{"compound": "LiSbTeO₆", "space_group": "R3", "method": "r²SCAN+rVV10", "magnetic moment [Bohr magnetons per atom]": 0.00}
{"compound": "Li₁₄Na₆Si₅O₂₀", "space_group": "P1", "method": "r2SCAN meta-GGA", "magnetic moment [Bohr magnetons per atom]": 0.00}
{"compound": "LaRu3B2", "space_group": "P6/mmm", "method": "r2SCAN meta-GGA", "magnetic moment [Bohr magnetons per atom]": 0.00}
{"compound": "mercuric molybdate", "space_group": "C2/c", "method": "r2SCAN meta-GGA", "mean atomic volume [A^3/atom]": 13.8, "lab value": "volume = 13.58 Å³/atom (diffraction)"}
{"compound": "AlCaSi", "space_group": "P6₃/mmc", "method": "r2SCAN meta-GGA", "E_form [eV/atom]": -0.43}
{"compound": "Os₆Mg₁₅Sb₂H₃₆", "space_group": "P-3m1", "method": "r2SCAN meta-GGA", "magnetic moment [Bohr magnetons per atom]": 0.00}
{"compound": "RhPtO₂N", "space_group": "P2₁/c", "method": "r2SCAN meta-GGA", "modulus of elasticity in shear [GPa]": 127, "Young's modulus [GPa]": 329}
{"compound": "La2RhPtH", "space_group": "Amm2", "method": "r²SCAN+rVV10", "mean atomic volume [A^3/atom]": 19.7}